DFT results

We ran PBE+D3(BJ) on In3Sb3SeTe8 in Cm (+1.6% biaxial strain in the (001) plane) and found that its longest Se–neighbour distance in the first coordination sphere is 2.776 Å and its ε$_{⊥}$ (normal to the (001) plane) is -2.184 %.

When Hf4S2Se3Te3 in P3m1 (+1% uniaxial strain along [1-100]) is calculated with PBE+D3(BJ), the average transverse strain is -0.206 %.

We ran r²SCAN0 on Cs2LiLaCl6 in P4/mmm (-3% biaxial strain in the (001) plane, other dimensions held) and found that its computed minimum direct band gap is 5.975 eV.

When cubic Fe$_{4}$GaS$_{8}$ in F$\bar{4}$3m is calculated with r²SCAN (remark: not the ground state), the average DOS within approximately ±0.4 eV of the Fermi level is 0.317 states/eV per atom, the spin polarization near E$_{F}$ is 43.47 % and the highest spin moment of any atom is 1.808 Bohr magnetons.

We ran PBE0@PBE on monoclinic Mg$_{2}$GaAl$_{3}$O$_{8}$ in Cm (+0.75% uniaxial deformation along [010]) and found that its computed minimum direct band gap is 5.825 eV.

When InSc2BN4 in P3m1 is calculated with PET-OMat-S (machine-learned potential), the ΔH$_{f}$ is -0.73 eV per atom.

We ran PBE+D3(BJ) on Sc2TeSe in P3m1 (+0.8% biaxial strain in the (0001) plane) and found that its volume is 24.1 A^3/atom.

When orthorhombic PZT 50/50 in Amm2 is calculated with LDA, the computed energy band gap is 2.18 eV.

We ran GGA-PBE on orthorhombic W$_{3}$MoO$_{12}$ in Pmm2 (-3% uniaxial deformation along [010]) (remark: doubtful: it includes the strain energy of another functional's geometry) and found that its strain energy E$_{s}$ is 13.48 meV atom⁻¹.

When tetragonal VMnP in P4/nmm is calculated with GGA-PBE, the a is 3.462 Å, the lattice parameter c is 6.062 Å, the crystal density is 6.255 g cm⁻³, the average nearest-neighbour interatomic distance is 2.364 Å, the shortest V–neighbor distance in the first coordination shell is 2.401 Å and the longest V–neighbour distance in the first coordination sphere is 2.706 Å.

When orthorhombic Pt$_{2}$GeSi in Pmc2$_{1}$ is calculated with LAK, the computed energy band gap is 0.00 eV.

We ran GGA-PBEsol on CuPt-ordered InGaSb$_{2}$ in R3m (-1.5% (0001) biaxial strain) and found that its volume is 30.9 A^3/atom.

We ran GGA-PBE on MnFe2Si in Fm-3m and found that its average DOS within approximately ±0.2 eV of the Fermi level is 1.018 states/eV per atom, its mean magnitude of the group velocity on the Fermi surface is 1.277 10⁵ m/s, its spin polarization near E$_{F}$ is 97.77 % and its highest spin moment of any atom is 2.441 Bohr magnetons.

We ran r²SCAN on cubic rubidium hexabromoantimonate(IV) in Fm$\bar{3}$m and found that its average DOS within approximately ±0.2 eV of the Fermi level is 0.319 states/eV per atom.

When orthorhombic Co$_{5}$PdGe$_{2}$Si in Amm2 is calculated with GGA-PBEsol, the average DOS within approximately ±0.2 eV of the Fermi level is 0.876 states/eV per atom, the spin polarization near E$_{F}$ is -47.43 % and the highest spin moment of any atom is 1.025 Bohr magnetons.

When maricite-type sodium manganese phosphate (-1.5% (100) biaxial strain, out-of-plane dimension fixed) is calculated with GGA-PBEsol (remark: not the ground state), the computed energy band gap is 1.85 eV. Experimentally, unstrained NaMnPO4 (Pnma) has a band gap of 5.18 eV (powder, UV-vis absorption).